Calculated properties

We ran BLYP on Y₃Au₂Si in P4/mmm, tetragonal and found that its volume is 24.1 Å³/atom.

When ZnSiP2 in Pna21 is calculated with vdW-DF2, the volume is 20.6 Å³/atom.

When ordered Mg₀.₅Zn₀.₅O in P6̄m2, hexagonal (+1.6% uniaxial strain along [1-100]) is calculated with DFT (PBEsol), the volume is 11.2 Å³/atom.

When CdSnPAs in I2₁2₁2₁, orthorhombic is calculated with HISS, the volume is 26.4 Å³/atom.

When TlSe-type InGaTe2 in I4/mcm (+2% biaxial strain in the (110) plane) is calculated with vdW-DF3-opt1, the volume is 29.9 Å³/atom.

Experimentally, unstrained ScN (Fm-3m) has a volume of 10.94 Å³/atom (diffraction). We ran DFT (r2SCAN) on rock-salt ScN (+4.5% uniaxial strain along [111]) and found that its volume is 11.7 Å³/atom.

We ran DFT (r2SCAN) on HfZr2PbO8 in I-42m (at 5 GPa) and found that its volume is 11.4 Å³/atom.

When Zr₂CoIr₃In₂ in C222, orthorhombic (+3% biaxial strain in the (010) plane) is calculated with DFT (r2SCAN), the volume is 16.9 Å³/atom.

We ran MS2 on InAl₂PAs₂ in I4̄m2, tetragonal and found that its volume is 23.6 Å³/atom.

When La₂NiZn in R3m, rhombohedral is calculated with AM05, the volume is 23.8 Å³/atom.

We ran SevenNet-l3i5 (machine-learned potential) on Ta₂Ru in P3̄m1, trigonal and found that its volume is 16.7 Å³/atom.

We ran DFT (r2SCAN) on Ba₂AuP in Fm3̄m, cubic (+1.5% biaxial strain in the (111) plane) and found that its volume is 31.2 Å³/atom.

When ordered Sn₀.₅Ge₀.₅ in P3m1, trigonal is calculated with DFT (r2SCAN), the volume is 29.1 Å³/atom.

When CoBi₂O₆ in P3̄1m, trigonal (+0.8% uniaxial strain along [0001]) is calculated with DFT (r2SCAN), the volume is 12.6 Å³/atom.

We ran Stillinger-Weber (force field) on ordered Cd₀.₇₅Hg₀.₂₅Se in R3m, rhombohedral and found that its volume is 27.8 Å³/atom.

When ordered PbGe₀.₅Sn₀.₅ in Pmm2, orthorhombic (at 4.5 GPa) is calculated with r²SCAN+rVV10+SOC, the volume is 31.5 Å³/atom.